DFT results

Compound  Space group  Case  Method  Remark  Result  experiment
Nb2VCN2  I4/mmm  -  optB86b-vdW  -  density of states within about 0.4 eV of the Fermi level 0.545 states/eV per atom  -
Na6O2BrCl  Fm-3m  -  r²SCAN  doubtful: it includes the strain energy of another functional's geometry  energy of mixing from Na3OCl and Na3OBr in the Pm-3m structure 1.047 meV/atom  -
La5Sb3  P63/mcm  neutral La interstitial, 32-atom cell  r²SCAN  -  density of states within about 0.4 eV of the Fermi level 0.925 states/eV per atom  -
SnSSe  C2/m  sheet, number of layers: 3  PBE+D3  -  ionization energy 6.14 eV  -
L12 LuPd3  -  (111) face, 4.6 Å thick film  GGA-PBE  doubtful: it includes the strain energy of another functional's geometry  surface energy 1.36 J/m2  -
TaWN2  Pmm2  neutral H interstitial, 24-atom cell  r2SCAN+D3(BJ)+SOC  -  density of states within about 0.4 eV of the Fermi level 0.377 states/eV per atom  -
AgCu5Sn2  Amm2  Co substitutional on Cu (Co_Cu) (site 1 of 3), 1 in every 20 substituted  GGA-PBEsol  -  lattice constant a 4.325 Å; lattice constant b 5.651 Å; lattice constant c 9.512 Å; mean distance from the doped site to its 12 nearest neighbours 2.715 Å; change in volume per atom -0.675 %  -
In4AlP2As3  C2  (100) face, 18.7 Å thick film  SCAN  -  ionization energy 4.64 eV  -
NbW2S6  Cm  -  r²SCAN  -  calculated band gap 0.00 eV  -
CdTiBr5Cl  -  sheet  HSE03  doubtful: it includes the strain energy of another functional's geometry  energy of mixing from CdTiCl6 and CdTiBr6 as such sheets -1.174 meV/atom  -
ZnO  F-43m  -  TPSS  doubtful: it includes the strain energy of another functional's geometry  energy of formation -1.43 eV/atom  ZnO (wurtzite, P63mc): formation enthalpy = -83.17 kcal/mol
InGaP2  P3m1  (11-20) face, 8.0 Å thick film  PBEsol+D3  doubtful: it includes the strain energy of another functional's geometry  surface energy 0.82 J/m2  -
orthorhombic Cd2SnO4  -  (010) face, 10.0 Å thick film  DFT-LDA  doubtful: it includes the strain energy of another functional's geometry  surface energy 1.14 J/m2  -
MgTe  -  (10-10) film, ~12 Å thick, outermost Te replaced by Se  PBE+D3(BJ)  -  electron affinity 3.47 eV  -
Cs2PdBr4  P4/mmm  -  GGA-PBE  -  density 3.662 g/cm³; mean distance to the nearest neighbour 2.845 Å; lattice constant a 7.943 Å; lattice constant c 4.972 Å; mean distance from Cs to its 8 nearest neighbours 3.765 Å  -
Au4In7Bi  Amm2  Sn substituting for In (site 5 of 5), 7.14% Sn  GGA-PBE  -  density of states within about 0.4 eV of the Fermi level 0.379 states/eV per atom  -
InAlPSb  P3m1  -  GGA-PBE  -  elastic constant C33 111.7 GPa; elastic constant C44 21.60 GPa  -
zinc-blende GaP  -  -  GGA-PBEsol  -  static permittivity 12.7  static permittivity = 11.1 (cubic)
L12 VPt3  -  (111) face, 6.8 Å thick film  r²SCAN  -  net moment 0.35 μB/atom  -
Sb2Te3  Pnma  sheet, number of layers: 3  PBE+D3(BJ)  -  ionization energy 4.44 eV  -
InGaAl2P4  P3m1  -  HSE06@PBE  -  calculated smallest direct gap 1.925 eV  -
NiSi  -  (100) film, about 8 Å thick, with Ge for the outermost Si  GGA-PBEsol  -  work function 4.75 eV  -
Hf2CN  R-3m  Sn substituting for Hf, 25% Sn  GGA-PBEsol  -  density of states within about 0.4 eV of the Fermi level 0.064 states/eV per atom  -
Y4Hf3SnO14  R-3m  -  TPSS  -  hole mass (harmonic mean over directions) 1.105 m_e  -
HfZrBr8  P2  -  r2SCAN+D3(BJ)  -  density 4.676 g/cm³; mean distance to the nearest neighbour 2.537 Å; lattice constant a 6.542 Å; lattice constant b 7.790 Å; lattice constant c 6.687 Å; β of the conventional cell 108.7 °  -
WSiC2  P3m1  Ta substitutional on W (Ta_W) (site 1 of 2), 1 in every 8 substituted  vdW-DF-cx  -  density of states within about 0.4 eV of the Fermi level 0.333 states/eV per atom  -
Ga2Al3P4As  Cm  neutral Ga-on-P antisite (site 3 of 4), 30-atom cell  GGA-PBE  doubtful: the moment doesn't fit the electron count, so bands are partly filled on this k-mesh  net spin moment of the cell 1.002 μB; largest spin moment on one atom 0.133 μB  -
GeSb2STe3  -  sheet  GGA-PBEsol  -  lattice constant a 4.101 Å; mean distance to the nearest neighbour 2.874 Å; height between the outermost atoms 10.44 Å; mean distance from S to its 6 nearest neighbours 2.888 Å  -
BeAgGaS3  P-1  (100) face, 14.6 Å thick film  HSE06@PBE  -  calculated smallest direct gap 1.668 eV  -
tetragonal ZrOS  -  (100) face, 9.0 Å thick film  r²SCAN  -  ionization energy 6.18 eV  -
tungstenite (WS2)  P63/mmc  sheet, number of layers: 4  DFT-LDA  -  ionization energy 5.19 eV  WS2 (R3m): ionisation energy = 5.74 eV (film, 1 layer)
GaAl2Sb3  P3m1  Zn substituting for Al (site 1 of 2), 12.5% Zn  GGA-PBE  -  lattice constant a 4.389 Å; lattice constant c 10.80 Å; mean distance from the doped site to its 4 nearest neighbours 2.654 Å; change in volume per atom -0.501 %  -